Calculated properties

HfPd3Au2 [Cmmm] was studied in r²SCAN, where its bulk modulus equals 175 GPa. Within r²SCAN, CrRh2Zn [#225] is found to have an absorption of a small sphere in water (400 to 700 nm) of 11 μm²/μm³ and an absorption of a small sphere in water (700 to 1350 nm) of 3.1 μm²/μm³. Within r²SCAN, C15 CaAl2 [Fd-3m] is found to have an interband ε2 (0.5 eV) of 53, an interband ε2 (0.75 eV) of 35, an interband ε2 (1 eV) of 30, an interband ε2 (1.25 eV) of 19, an interband ε2 (1.5 eV) of 15 and an interband ε2 (2 eV) of 13. Y6Mg2ON [#225] was studied in r²SCAN, where its unscreened plasma energy of free electrons equals 2.35 eV, its lowest plasmon equals 7.92 eV, its sunlight absorbed by an opaque piece equals 52 %, its daylight through a 10 nm film equals 26 % and its mean interband ε2 from 800 to 2500 nm equals 21. Ba2Ca2BiAsO [#107] was studied in r²SCAN shifted to the HSE06 gap with spin–orbit coupling, where its calculated onset above band gap equals 0.03 eV, its onset of direct absorption at 10 per μm equals 2.21 eV, its direct absorption at 589 nm equals 7.1 per μm and its efficiency of an ideal solar cell 0.5 μm thick by direct absorption equals 11.6 %. La2AuSe [Cmcm] was studied in r²SCAN+rVV10, where its width of hyperbolic range equals 0.00 eV and its mean interband ε2 from 800 to 2500 nm equals 27. Within r²SCAN, Rh4IrPd [#123] is found to have a permittivity at 633 nm (ε1) of -34 and a permittivity at 633 nm (ε2) of 30. Zr3Fe2Ir [#123] was studied in r²SCAN, where its mean Bader basin volume (Zr) equals 14.0 Å³, its mean Bader basin volume (Fe) equals 18.2 Å³ and its mean Bader basin volume (Ir) equals 23.2 Å³. Within r²SCAN+rVV10, In2SnBi [P4mm] is found to have an interband ε2 (3 eV) of 7.8 and an interband ε2 (5 eV) of 1.6. Within r²SCAN+U, Ba2Mn2TiSi2O9(PO4) [#2] is found to have an electrons per atom (filled shells, Ba 5p) of 5.9, a band centre from the valence band top (filled shells, Ba 5p) of -10.29 eV, an electrons per atom (filled shells, Mn 3d) of 5.0, a band centre from the valence band top (filled shells, Mn 3d) of -3.54 eV, an electrons per atom (filled shells, Ti 3d) of 1.9 and a band centre from the valence band top (filled shells, Ti 3d) of -4.52 eV. KTl2HoCl6 [R-3] was studied in r²SCAN+rVV10, where its formation energy equals -2.04 eV per atom. ZrIrPt2 [#123] was studied in r²SCAN, where its states at the Fermi level equals 0.67 per eV per atom. Within r²SCAN, Sr2Mn2P2N [#12] is found to have a mean spins with what they induce (Mn) of 3.58 μB. Mg3Ga2 [R-3c] was studied in r²SCAN, where its formation energy equals -0.08 eV per atom. Hf6ZnGa2 [#189] was studied in r²SCAN, where its resistivity times mean free path along worst axis equals 57.5 ×10⁻¹⁶ Ω m². YBiV2O8 [#119] was studied in HSE, where its calculated band gap equals 4.05 eV. Experimentally, Bi0.5Y0.5VO4 (alloy, I41/amd) has a band gap of 2.7 eV (diffuse reflectance onset).